DFT results

We ran r2SCAN on B6In2O12Si (space group R-3) and found that its formation energy from the elements is -2.3 eV atom⁻¹. When Ag2S3Si (space group Cmc21) is calculated with r²SCAN+rVV10, the formation energy from the elements is -0.4 eV atom⁻¹. When Pd2Y3 (space group P4/mbm) (no spin) is calculated with r2SCAN, the formation energy from the elements is -0.7 eV atom⁻¹. When Cl5FN3Nb4Ti2 (space group Pc) is calculated with r²SCAN+D4, the formation energy from the elements is -1.7 eV atom⁻¹. We ran r²SCAN+rVV10 on NaCdAs7O18 (space group R3m) and found that its formation energy from the elements is -1.4 eV atom⁻¹. When Th8C4O (space group P3m1) is calculated with r2SCAN, the formation energy from the elements is -0.7 eV atom⁻¹. We ran r2SCAN on Ca2Ge7O16 (space group P-4b2) and found that its formation energy from the elements is -2.1 eV atom⁻¹. When B4In3O12Tl (space group R-3c) is calculated with r²SCAN+rVV10, the formation energy from the elements is -2.2 eV atom⁻¹. We ran HSE06 on Bi12O28ReRhTa2 (space group P1) and found that its formation energy from the elements is -1.4 eV atom⁻¹. We ran HSE06+D3 on MgAl2S4 (space group P-3m1) and found that its formation energy from the elements is -1.3 eV atom⁻¹. When Bi3CsTi3 (space group C2/m) is calculated with r²SCAN+rVV10, the formation energy from the elements is -0.4 eV atom⁻¹. When Al10Hf2NaSiTa (space group P4/nmm) is calculated with r2SCAN, the formation energy from the elements is -0.3 eV atom⁻¹. When RbSc4Zr3N8 (space group C2/m) is calculated with r2SCAN, the formation energy from the elements is -1.9 eV atom⁻¹. We ran r2SCAN on Ni5PtZn2 (space group I4/mmm) and found that its formation energy from the elements is -0.2 eV atom⁻¹. When CoSiTa (space group Pnma) is calculated with r2SCAN, the formation energy from the elements is -0.7 eV atom⁻¹. We ran r2SCAN on PdSn6Y2 (space group Cmmm) and found that its formation energy from the elements is -0.6 eV atom⁻¹. We ran r2SCAN on Co3Pt5 (space group Cmmm) and found that its formation energy from the elements is -0.1 eV atom⁻¹. We ran r2SCAN on Ho2Ru2ScSi3 (space group C2/m) and found that its formation energy from the elements is -0.9 eV atom⁻¹. We ran r2SCAN on BiGe15Ni16 (space group Pm) and found that its formation energy from the elements is -0.2 eV atom⁻¹. When In2Mg (space group I41/amd) (no spin) is calculated with r²SCAN+rVV10, the formation energy from the elements is -0.1 eV atom⁻¹. When LuO4Rb2Sc (space group C2/m) is calculated with r²SCAN+rVV10, the formation energy from the elements is -3.0 eV atom⁻¹. We ran HSE06 on O6Tl2W (space group P321) and found that its formation energy from the elements is -1.2 eV atom⁻¹. When As2ThZr (space group R-3m) is calculated with r2SCAN, the formation energy from the elements is -1.4 eV atom⁻¹. When CsSbH2 (space group Amm2) is calculated with r²SCAN+rVV10, the formation energy from the elements is -0.2 eV atom⁻¹. We ran r2SCAN on KN16Ta4W8 (space group P-3m1) and found that its formation energy from the elements is -0.5 eV atom⁻¹. When BaCeN3Ti (space group P21/c) is calculated with r²SCANh, the formation energy from the elements is -1.6 eV atom⁻¹. We ran HSE06 on BN (space group P63mc) and found that its formation energy from the elements is -1.3 eV atom⁻¹. In experiments on BN (P63/mmc), the formation enthalpy is -250 kJ/mol (298 K, NIST-JANAF thermochemical tables). We ran r²SCAN+U on CdF12Mg3V2 (space group Cmm2) and found that its formation energy from the elements is -3.3 eV atom⁻¹. When Al16Co7Ti6 (space group Fm-3m) is calculated with r2SCAN, the formation energy from the elements is -0.5 eV atom⁻¹. We ran r²SCAN+rVV10 on Ag14Cd6GdInSe14Sn6Te14 (space group P1) and found that its formation energy from the elements is -0.3 eV atom⁻¹. We ran r²SCAN+rVV10 on Br4Li2Mg (space group I4/mmm) and found that its formation energy from the elements is -1.7 eV atom⁻¹. We ran r2SCAN on O4Rh2Sr (space group Pnma) and found that its formation energy from the elements is -1.6 eV atom⁻¹.